Computed values

Within PET-OMat-S (machine-learned potential), V2GaC (P63/mmc) (+1.2% uniaxial strain along [11-20]) is found to have a mean atomic volume of 12.1 A^3/atom.

lanthanum tungsten nitride (Pmc2_1, no. 26) was studied in DD-r2SCANH, where its calculated energy band gap equals 1.19 eV. Experimentally, LaWN3 (R3c) has a band gap of 1.2 eV (powder).

Li2AlGaI8 (C2) (-1.5% uniaxial strain along [001]) was studied in DFT-PBEsol, where its mean atomic volume equals 38.7 A^3/atom.

Within DFT-r2SCAN, Sb2GaN2As (P3m1, no. 156) (remark: doubtful) is found to have a hole effective mass (harmonic mean over directions) of 0.430 m_e.

Within MACE-MPA-0 (machine-learned potential), CoAuP (F-43m, no. 216) is found to have a min. optical phonon freq. at Γ (imag. as negative) of 141.3 cm^-1.

Within DFT-HSE06, HgZn2CdSSe3 (Cm) (-0.75% biaxial strain in the (001) plane) is found to have a d_max from Zn to its first coordination shell of 2.486 Å and a strain perpendicular to the (001) plane of 0.807 %.

ScSbO4 (Cmmm) (-0.8% uniaxial strain along [010]) was studied in DFT-PBEsol, where its min. optical phonon freq. at Γ (imag. as negative) equals 110.0 cm^-1, its mean phonon thermal conductivity κph at a temperature of 300 K equals 31.54 W/(m·K) and its isotropic average of the lattice thermal conductivity tensor at 300 K in the absence of isotopic disorder equals 31.71 W/(m·K).

Within r2SCAN+SOC, PbSn3Rh2 (Fmm2, no. 42) is found to have a density of states within about 0.2 eV of the Fermi energy of 0.394 states/eV per atom.